DFT results

Within r2SCAN meta-GGA, CuBiTe2 (copper bismuth telluride) (space group P3m1, No. 156) is found to have a DOS within ~0.2 eV of E_F of 0.372 states/eV per atom and a Fermi velocity averaged over the Fermi surface of 4.091 10⁵ m/s.
CuSn4 intermetallic (space group Ccce, No. 68) (-3% uniaxial deformation along [010]) was studied in SCAN (remark: doubtful), where its DOS within ~0.2 eV of E_F equals 0.420 states/eV per atom and its E_strained − E_unstrained equals 7.237 meV/atom.
Within optB88-vdW, LaRu2As2 (lanthanum ruthenium arsenide) (space group I4/mmm, No. 139) is found to have a DOS within ~0.2 eV of E_F of 0.555 states/eV per atom.
Within DFT (PBEsol), ZrMoN2 (zirconium molybdenum nitride) (space group R-3m, No. 166) is found to have a DOS within ~0.2 eV of E_F of 0.532 states/eV per atom and a Fermi velocity averaged over the Fermi surface of 4.848 10⁵ m/s.
Within PBEsol+SOC, InAlSb2 (indium aluminum antimonide) (space group Cm, No. 8) ((100)-plane biaxial strain: -0.5%) is found to have a DOS within ~0.2 eV of E_F of 0.438 states/eV per atom.
MgZnTe2 (magnesium zinc telluride) (space group P4/mmm, No. 123) was studied in DFT (PBEsol), where its DOS within ~0.2 eV of E_F equals 0.357 states/eV per atom and its Fermi velocity averaged over the Fermi surface equals 3.915 10⁵ m/s.
Within DFT (PBE), MgIn2SnO6 (magnesium indium tin oxide) (space group P-6m2, No. 187) (remark: doubtful) is found to have a DOS within ~0.2 eV of E_F of 0.043 states/eV per atom.
FeMnNi (space group P3m1) was studied in DFT (PBE), where its DOS within ~0.2 eV of E_F equals 1.252 states/eV per atom and its Fermi velocity averaged over the Fermi surface equals 2.844 10⁵ m/s.
Co2Ge3Ni2Si (space group Pm, No. 6) (-2% uniaxial deformation along [010]) was studied in DFT (PBEsol), where its DOS within ~0.2 eV of E_F equals 0.392 states/eV per atom, its E_strained − E_unstrained equals 0.746 meV/atom and its uniaxial tensile stress (negative in compression) equals -1.052 GPa.
Within DFT-LDA, ReMoTe4 (rhenium molybdenum telluride) (space group P-6m2, No. 187) is found to have a DOS within ~0.2 eV of E_F of 0.649 states/eV per atom and a highest spin moment of any atom of 0.000 μ_B.
TiW2NbC4 (titanium tungsten niobium carbide) (space group Pmm2, No. 25) (at 5 gigapascals) was studied in LAK, where its DOS within ~0.2 eV of E_F equals 0.507 states/eV per atom.
Within rev-vdW-DF2, HfWS4 (hafnium tungsten sulfide) (space group P-4m2, No. 115) is found to have a DOS within ~0.2 eV of E_F of 0.705 states/eV per atom.
ScTaInC (space group P-6m2) was studied in DFT (PBEsol), where its DOS within ~0.2 eV of E_F equals 0.343 states/eV per atom.
Within DFT (PBE), Sc2MnFeO6 (scandium manganese iron oxide) (space group R3, No. 146) is found to have a DOS within ~0.2 eV of E_F of 0.375 states/eV per atom, a spin polarisation in the vicinity of the Fermi level of -100 % and a highest spin moment of any atom of 3.466 μ_B.
CuZnS2 (copper zinc sulfide) (space group P-4m2, No. 115) was studied in r2SCAN meta-GGA, where its DOS within ~0.2 eV of E_F equals 0.666 states/eV per atom and its Fermi velocity averaged over the Fermi surface equals 3.288 10⁵ m/s.
BaTaO3 (space group Pm-3m) was studied in DFT (PBEsol), where its DOS within ~0.2 eV of E_F equals 0.226 states/eV per atom.
Hf2N (hafnium nitride) (space group P42/mnm, No. 136) (at 8 gigapascals) was studied in optB88-vdW, where its DOS within ~0.2 eV of E_F equals 0.427 states/eV per atom.
Within DFT (PBEsol), TeSe3 (space group P4/mmm) (+1.6% uniaxial strain along [001]) is found to have a DOS within ~0.2 eV of E_F of 0.514 states/eV per atom and a uniaxial tensile stress (negative in compression) of 1.578 GPa.
Within optB88-vdW, NbW intermetallic (space group Pm-3m, No. 221) (at 12 gigapascals) (remark: doubtful: the k-mesh, or the interpolation on it, may be too coarse) is found to have a DOS within ~0.2 eV of E_F of 0.535 states/eV per atom and an enthalpy difference with respect to the Cmmm structure of 11.51 meV/atom.
RuCoNiSi6 (ruthenium cobalt nickel silicide) (space group Imm2, No. 44) was studied in LAK, where its DOS within ~0.2 eV of E_F equals 0.316 states/eV per atom.
Ni3Au2Cd3 intermetallic (space group Pmmm, No. 47) (+1.6% equibiaxial strain in (001), other strain components zero) was studied in r2SCAN meta-GGA (remark: doubtful), where its DOS within ~0.2 eV of E_F equals 0.384 states/eV per atom.
Ta4NbC5 (tantalum niobium carbide) (space group I4/mmm, No. 139) (at 2 gigapascals) was studied in TPSS, where its DOS within ~0.2 eV of E_F equals 0.319 states/eV per atom.
Within DFT-LDA, COTi2 (space group R-3m, No. 166) is found to have a DOS within ~0.2 eV of E_F of 0.437 states/eV per atom and a Fermi velocity averaged over the Fermi surface of 4.482 10⁵ m/s.
Within PBEsol+SOC, hcp Pt (space group P63/mmc, No. 194) is found to have a DOS within ~0.2 eV of E_F of 1.667 states/eV per atom and a Fermi velocity averaged over the Fermi surface of 3.393 10⁵ m/s.
Within DFT (PBE), Ni is found to have a DOS within ~0.2 eV of E_F of 1.681 states/eV per atom, a Fermi velocity averaged over the Fermi surface of 2.832 10⁵ m/s, a spin polarisation in the vicinity of the Fermi level of -79.28 % and a highest spin moment of any atom of 0.692 μ_B. In experiments on Ni (Fm-3m), the ordered moment is 0.62 μB (for Ni, neutron scattering).
FePtSi4 (iron platinum silicide) (space group R-3m, No. 166) was studied in r2SCAN meta-GGA, where its DOS within ~0.2 eV of E_F equals 0.347 states/eV per atom.
bcc Au was studied in DFT (PBEsol) (remark: doubtful), where its DOS within ~0.2 eV of E_F equals 0.284 states/eV per atom.
Within DFT (PBE), AlBNSb (space group Pmm2, No. 25) is found to have a DOS within ~0.2 eV of E_F of 0.256 states/eV per atom and a Fermi velocity averaged over the Fermi surface of 7.066 10⁵ m/s.
Ge2PbSi (space group P-4m2, No. 115) (in the unit cell of SnSiGe2) was studied in r2SCAN+SOC, where its DOS within ~0.2 eV of E_F equals 0.049 states/eV per atom.
Fe2P-type GePt2 (+1.5% uniaxial deformation along [1-100]) was studied in DFT-LDA, where its DOS within ~0.2 eV of E_F equals 0.225 states/eV per atom.
Within r2SCAN meta-GGA, CNTaW (space group Pmm2, No. 25) (in the unit cell of TaNbCN) is found to have a DOS within ~0.2 eV of E_F of 0.119 states/eV per atom.
Within DFT (PBEsol), VRe3P4 (vanadium rhenium phosphide) (space group Pmm2, No. 25) is found to have a DOS within ~0.2 eV of E_F of 0.406 states/eV per atom.